According to rev-vdW-DF2, Sc2ZrN (space group Immm) has a ΔE_f of -1.0 eV/atom. According to optPBE-vdW, alpha-MgCl2 (space group R-3m) has a ΔE_f of -2.1 eV/atom. Measurements on it find a formation enthalpy of -641.7 kJ/mol (298 K, reviewed thermochemical data). According to WC, cubic MgZrCuZn (space group F4̄3m, #216) has a ΔE_f of -0.2 eV/atom. At the MACE-MPA-0 (machine-learned potential) level, cubic PtCoZnGa (space group F4̄3m, #216) (remark: not the ground state) shows a ΔE_f of -0.4 eV/atom. According to HSE06, orthorhombic FeAs₂ (space group Pnnm, #58) has a ΔE_f of 0.0 eV/atom. Experiment gives it a formation enthalpy of -86 kJ/mol (powder, high-temperature calorimetry by Stolyarova). According to PBEsol, Sr2ZnO2Cl2 (space group I4/mmm) has a ΔE_f of -2.4 eV/atom. At the PET-OMat-S (machine-learned potential) level, hexagonal ScPdGa (space group P6̄m2, #187) shows a ΔE_f of -0.8 eV/atom. According to LDA, rhombohedral Sc₂SiTe (space group R3m, #160) has a ΔE_f of -1.0 eV/atom. According to r2SCAN, rhombohedral NaAlSnPbO₆ (space group R3, #146) has a ΔE_f of -1.9 eV/atom. At the r2SCAN level, tetragonal ordered ZnSe₀.₂Te₀.₈ (space group I4̄m2, #119) shows a ΔE_f of -0.6 eV/atom. At the LDA level, tetragonal Nb₂MoRu (space group P4/mmm, #123) shows a ΔE_f of -0.2 eV/atom. According to PET-OMat-S (machine-learned potential), hexagonal Ni₂InSb (space group P6̄m2, #187) has a ΔE_f of -0.2 eV/atom. According to r2SCAN-L, cubic BeZn₃Se₄ (space group P4̄3m, #215) has a ΔE_f of -0.8 eV/atom. At the r2SCAN+SOC level, TiWSi2C4 (space group P3m1) shows a ΔE_f of 0.0 eV/atom. At the HSE06 level, HfZr2MoN4 (space group I4/mmm) (remark: doubtful: it includes the strain energy of another functional's geometry) shows a ΔE_f of -1.4 eV/atom. According to HSE06, cubic ordered Ba₀.₂₅Sr₀.₇₅Mg (space group Im3̄m, #229) has a ΔE_f of 0.0 eV/atom. At the r2SCAN+rVV10 level, rhombohedral Pb₅SiC₂ (space group R3m, #160) shows a ΔE_f of 0.9 eV/atom. According to r2SCAN, monoclinic Nb₂Mo₂CN₃ (space group P2/m, #10) has a ΔE_f of -0.8 eV/atom. At the r2SCAN level, monoclinic In₂Ga₅N₄As₃ (space group Cm, #8) shows a ΔE_f of -0.2 eV/atom. According to HSE06, stannite Cu₂HgSiTe₄ has a ΔE_f of -0.2 eV/atom. According to MACE-MPA-0 (machine-learned potential), tetragonal Al₄CN₂O (space group I4̄2m, #121) has a ΔE_f of -1.4 eV/atom. According to r2SCAN, monoclinic HfSnSi₂CGe₃ (space group Cm, #8) has a ΔE_f of 0.2 eV/atom. At the r2SCAN level, hexagonal Hf₄AuC₂S (space group P6̄m2, #187) shows a ΔE_f of -1.2 eV/atom. At the r2SCAN+SOC level, Cu2In (space group Cmcm) shows a ΔE_f of 0.0 eV/atom. In experiments on Cu2In (η, P63/mmc), the formation enthalpy is -24 kJ/mol.